DFT results

## 2H-AlP, +2% uniaxial strain along [11-20]
GW (G0W0 from PBE) results
calculated smallest direct gap: 3.121 eV
measured: unstrained AlP (zincblende, F-43m): smallest direct gap = 3.63 eV (at zone centre, extrapolated to 0 K)

## rock-salt RbCl (space group Fm-3m), +1.5% biaxial strain in the (001) plane
HSE06 results
calculated smallest direct gap: 6.168 eV
measured: unstrained RbCl (NaCl type, Fm-3m): band gap = 8.2 eV

## MoWS4, sheet
HSE06 results
calculated smallest direct gap: 2.374 eV

## corundum-type Ga2O3
HSE03 results
calculated smallest direct gap: 4.049 eV
measured: smallest direct gap = 5.3 eV (α (corundum))

## ordered Ge0.5Si2.5N4 (space group Pm, no. 6), -2.4% biaxial strain in the (001) plane
HSE06@PBE results
calculated smallest direct gap: 5.707 eV

## Ga7AlP3As5 (space group Cm), -1.6% biaxial strain in the (001) plane
PBEsol results
calculated smallest direct gap: 0.895 eV

## Ga2AlPAs2 (space group P3m1, no. 156), -0.5% biaxial strain in the (0001) plane
HSE06@PBE results
calculated smallest direct gap: 1.598 eV

## chalcopyrite AgGaS2, at 4 GPa
r2SCAN results
calculated smallest direct gap: 1.692 eV
measured: AgGaS2 (chalcopyrite, I-42d) at ambient pressure: band gap = 2.7 eV (298 K)

## ordered In0.6Al0.4As (space group Imm2, no. 44), on the lattice of In3Al2P5
r2SCAN results
calculated smallest direct gap: 1.586 eV

## ordered Ge0.2Si0.8C (space group P3m1, no. 156)
PBE0@PBE results
calculated smallest direct gap: 4.548 eV

## stannite Cu2CdGeSe4 (space group I-42m, no. 121), -2.4% biaxial strain in the (001) plane
PBEsol+U results
remark: doubtful: the gap is so narrow that the bands may be crossed or inverted
calculated smallest direct gap: 0.107 eV
measured: Cu2CdGeSe4 (I-42m): optical gap = 1.2 eV (taken as a direct gap, at 300 K, from a Tauc plot of absorption, on a single crystal)

## In2GaN3 (space group P3m1, no. 156), +1.5% shear strain between [1-100] and [0001]
LDA results
remark: doubtful: the gap is so narrow that the bands may be crossed or inverted
calculated smallest direct gap: 0.134 eV

## antifluorite Na2O
r2SCAN results
calculated smallest direct gap: 2.630 eV

## MoSeS (space group P-6m2)
optB86b-vdW results
calculated smallest direct gap: 1.442 eV

## PbZrO3 (space group Cmcm, no. 63), +2.4% uniaxial strain along [100], other dimensions held
PBEsol results
calculated smallest direct gap: 2.072 eV

## In4TeSe2S, isolated sheet
HSE06 results
calculated smallest direct gap: 2.422 eV